Simulation summary

Ga4HfMo2Ti5 (space group C2/m) was studied in r2SCAN, where its mean Ti–neighbor distance (14 nearest neighbors) equals 2.944 Å and its mean Hf–neighbor distance (14 nearest neighbors) equals 2.934 Å.
Within PBEsol, BaCaSb2N2 (space group P-4m2) is found to have a formation energy per atom of -0.4 eV/atom.
InS6Y3 (space group R3) was studied in MACE-MPA-0 (machine-learned potential), where its compression modulus equals 67 GPa.
HgMgSe3Zn (space group P3m1) (-2% equibiaxial strain in (11-20)) was studied in Hartree-Fock, where its mean atomic volume equals 27 Å³/atom.
Within PET-OMat-S (machine-learned potential), Al3As2Ga2P3 (space group Imm2) (remark: without LO-TO splitting) is found to have a top zone-centre optical mode of 419 1/cm.
AsCl6Li2Tl (space group R-3) was studied in evGW0@PBEsol, where its computed minimum direct band gap equals 4.771 eV.
Within PBEsol, CoPdSn2 (space group P-3m1) (remark: without LO-TO splitting) is found to have a top zone-centre optical mode of 236 1/cm.
Within r2SCAN+D4, Cu8O3Se (space group F-43m) is found to have an electron effective mass m* of 0.67 m_0.
Ba3O7Sn2 (space group Cmmm) ((001) plane strained biaxially by +2%, remaining dimensions unchanged) was studied in HSE06, where its computed minimum direct band gap equals 3.409 eV.
Within HSE06+D3, cinnabar (HgS) (space group P3_221) is found to have a mean atomic volume of 25 Å³/atom. As measured, it has a volume of 23.55 Å³/atom (diffraction).
Within MACE-MPA-0 (machine-learned potential), Cu2HgSeSnTe3 (space group Cm) is found to have a mean atomic volume of 30 Å³/atom.
Within r2SCAN, InTaTi2 (space group P4/mmm) is found to have a mean atomic volume of 18 Å³/atom.
MnCr2Se4 (space group P-1) (-1% biaxial strain in the (001) plane) was studied in LDA, where its net magnetization equals 0.0 μB per atom.
Nb (space group Fddd) (at a pressure of 9 GPa) was studied in GFN1-xTB (tight binding), where its mean atomic volume equals 18 Å³/atom. Measurements on Nb (Im-3m) at ambient pressure find a volume of 18.07 Å³/atom (diffraction).
Within DD-RSH-CAM, wolframite-type InO4V (-3% equibiaxial strain in (001)) is found to have a computed energy band gap of 3.9 eV.
In4S4SeTe (space group C2/m) was studied in HISS+SOC, where its computed minimum direct band gap equals 0.767 eV and its hole effective mass m_h* harmonically averaged over directions equals 0.350 m_0.
ZnAsI (space group Cmcm) was studied in HSE06+D3(BJ) (remark: without LO-TO splitting), where its top zone-centre optical mode equals 291 1/cm.
Within r2SCAN, AuCsF6Rb (space group Cm) (+1% equibiaxial strain in (010)) (remark: without LO-TO splitting) is found to have a top zone-centre optical mode of 574 1/cm.
Within GFN1-xTB (tight binding), WMoSe4 (space group R3m) (remark: doubtful: it relaxed to a cell whose proportions differ from the given one's by over 8%) is found to have a lowest optical phonon frequency at Γ (imaginary shown as negative) of 21.43 1/cm.
HgSe2Te2Zn3 (space group R3m) (+1% [1-100] uniaxial strain) was studied in CAM-B3LYP+SOC, where its computed energy band gap equals 2.4 eV.
Within r2SCAN, CdHg2SnTe4 (space group I-4) is found to have a mean atomic volume of 38 Å³/atom.
Within r2SCAN, Al4GaN5 (space group R3m) is found to have a mean atomic volume of 11 Å³/atom.
Within r2SCAN, KP2RbZn2 (space group P-3m1) is found to have a lowest optical phonon frequency at Γ (imaginary shown as negative) of 58.02 1/cm.
BrClHfS2 (space group P1) was studied in LDA, where its electron effective mass m* equals 2.37 m_0.
Mo2Ti3 (space group R-3m) (+1% equibiaxial strain in (0001)) was studied in PBEsol, where its mean atomic volume equals 16 Å³/atom.
Cs3F3O3Te (space group R3) was studied in r2SCAN+D4 (remark: doubtful), where its hole effective mass m_h* harmonically averaged over directions equals 7.610 m_0.
CuHfPdRh (space group Pmmm) was studied in PBEsol, where its isotropic Poisson ratio (VRH) equals 0.300, its polycrystalline longitudinal elastic wave velocity v_l equals 5.041 km/s, its transverse elastic wave velocity in the polycrystal equals 2.695 km/s and its Θ_D (elastic) equals 366.6 K.
Within HISS, CMgN2 (space group P6_3/mmc) (+6.75% shear, axes [1-100] and [0001]) is found to have a computed minimum direct band gap of 6.172 eV.
Within r2SCAN, CrFe5Ir2N2 (space group I4/mmm) (remark: doubtful: the cells may be in different spin or electronic states, so their differences needn't come from the stated change) is found to have a mean atomic volume of 11 Å³/atom.
Within r2SCAN+D3(BJ), Br2I2La3O4Y (space group I4mm) is found to have a crystal density of 5.784 g/cm^3, an average distance from each atom to its closest neighbor of 2.640 Å, an a-axis lattice constant of 5.755 Å, a c-axis lattice parameter of 17.04 Å, a mean Y–neighbor distance (4 nearest neighbors) of 2.239 Å and a mean La–neighbor distance (4 nearest neighbors) of 2.387 Å.
Ge3Si3Sn2 (space group Pm) was studied in r2SCAN, where its mean Ge–neighbor distance (4 nearest neighbors) equals 2.495 Å and its mean Si–neighbor distance (4 nearest neighbors) equals 2.514 Å.
ClF3N4Th4 (space group Cm) was studied in SCAN+rVV10 (remark: doubtful: it includes the strain energy of another functional's geometry), where its formation energy referenced to the R-3m phases of ThNF and ThNCl equals 65.48 meV/atom.